Computed values

| Compound | Symmetry | Case | Method | Remark | Result | experimental value |
|---|---|---|---|---|---|---|
| half-Heusler IrTiAs | F-43m | (001) in-plane biaxial strain of +0.5% | PET-OMAD-S+D3(BJ) (machine-learned potential) | - | average volume per atom 17 Å³/atom | - |
| orthorhombic TaNbTiC3 | Imm2 | - | SevenNet-l3i5 (machine-learned potential) | - | enthalpy of formation -0.7 eV atom⁻¹ | - |
| tetragonal AuZr3 | P4/mmm | - | hybrid DFT (HSE06) | - | computed Eg 0.0 eV | AuZr3 (Pm-3n): band gap = 0 eV (a metal, no gap) |
| tetragonal NbV | P4/nmm | - | revTPSS | - | average volume per atom 15 Å³/atom | - |
| tetragonal CdRb2Br4 | I4/mmm | - | DFT (r2SCAN) | without LO-TO splitting | highest phonon wavenumber at q = 0 (without LO–TO splitting) 165 cm⁻¹ | - |
| tetragonal magnesium boron nitride | P4/mmm | (001) in-plane biaxial strain of +1% | PET-OMat-S (machine-learned potential) | - | average volume per atom 11 Å³/atom | unstrained Mg3BN3 (P63/mmc): volume = 12.46 Å³/atom (diffraction) |
| In2BiSbTe4 | P2/m | - | PET-OMAD-S (machine-learned potential) | - | average volume per atom 31 Å³/atom | - |
| orthorhombic Mg2SrO3 | Immm | - | AK13 | - | average electronic part of the relative permittivity 3.075; directionally averaged long-wavelength refractive index 1.754 | - |
| trigonal ordered Ga0.5Al0.5Te0.125Se0.875 | P3m1 | - | rVV10 | without LO-TO splitting | highest phonon wavenumber at q = 0 (without LO–TO splitting) 434 cm⁻¹ | - |
| hexagonal ZnTi2N | P6_3/mmc | - | r2SCAN+rVV10 | - | DOS within ~0.2 eV of EF 0.492 states/eV per atom | - |
| monoclinic InAl3GaBAs6 | Cm | - | r2SCANh+SOC | - | computed Eg 1.0 eV | - |
| orthorhombic tellurium trioxide | Pnma | - | HSE12s+SOC | - | computed Eg 3.5 eV | TeO3 (R-3c): optical gap = 3.1 eV (at an unstated temperature, by diffuse reflectance) |
| cubic GaCuPdMg | F-43m | - | SG4 | without LO-TO splitting | highest phonon wavenumber at q = 0 (without LO–TO splitting) 290 cm⁻¹ | - |
| monoclinic ordered Cd0.2Mg0.6Zn0.2S0.4Te0.6 | Cm | - | HISS | - | computed minimum direct energy gap 2.587 eV | - |
| Sr4PBiO | I4mm | - | LAK | - | electron band mass 0.27 m_0 | - |
| orthorhombic AgTi2B2 | Cmmm | - | DFT (r2SCAN) | without LO-TO splitting | highest phonon wavenumber at q = 0 (without LO–TO splitting) 892 cm⁻¹ | - |